Calculated properties

orthorhombic O4 Si1 Ti1 (Cmmm), keeping the HfSiO₄ lattice
functional: PBE0
theoretical smallest direct gap: 3.220 eV

tetragonal Bi1 Ge2 Li1 O6 (P4/mmm), pressure: 12 GPa
functional: HSE06+D3(BJ)
theoretical smallest direct gap: 4.306 eV

In3AlN4 (Pm), -1% uniaxial strain along [100]
functional: PBE0@PBE
theoretical smallest direct gap: 2.029 eV

MgZnO2 (P3m1), +1.5% uniaxial strain along [0001]
functional: PBE0@PBE
theoretical smallest direct gap: 4.095 eV
measured: MgZnO2 (alloy, P63mc): band gap 4.5 eV (film)

monoclinic Nb1 O8 Ta1 Y2 (C2), biaxially strained by +2% in the (001) plane
functional: HSE06@PBE
theoretical smallest direct gap: 5.967 eV

hexagonal ordered Na₀.₅Li₀.₅S (P6₃/mmc)
functional: RPBE
theoretical smallest direct gap: 1.096 eV

monoclinic LiYO₂, biaxially strained by +2.4% in the (001) plane
functional: DFT (PBE)
theoretical smallest direct gap: 4.072 eV

tetragonal La1 O4 Ta1 (P-4m2), keeping the YTaO₄ lattice
functional: HSE06@PBE
theoretical smallest direct gap: 3.822 eV

2H-Si₀.₅Ge₀.₅
functional: GFN1-xTB (tight binding)
theoretical smallest direct gap: 1.050 eV

monoclinic Al3 B3 In2 N8 (Pm)
functional: DFT (PBEsol)
theoretical smallest direct gap: 0.924 eV

triclinic Al2 Ga1 In1 P3 Sb1 (P1), keeping the InAl₂GaAs₃Sb lattice
functional: HSE06 hybrid DFT
theoretical smallest direct gap: 1.134 eV

AlSb (F-43m)
functional: DFT (PBEsol)
theoretical smallest direct gap: 1.233 eV
measured: smallest direct gap 2.2 eV (Gamma-point gap)

tetragonal ZrO₂, ε_[001] = -3%, uniaxial
functional: HSE06@PBE
theoretical smallest direct gap: 5.825 eV
measured: ZrO2 (tetragonal, P42/nmc): smallest direct gap 5.87 eV (film, nanostructure, 5 nm layers in Al2O3 nanolaminate, Al2O3 absorption subtracted, optical transmission and reflection)

trigonal S1 Se1 Te1 Zn3 (P3m1), biaxially strained by -0.75% in the (0001) plane
functional: HSE06@PBE
theoretical smallest direct gap: 1.078 eV

KCaZrTaO6 (F-43m), at 8 GPa
functional: HSE06@PBE
theoretical smallest direct gap: 4.693 eV

In2NCl, sheet
functional: HSE06@PBE
theoretical smallest direct gap: 1.695 eV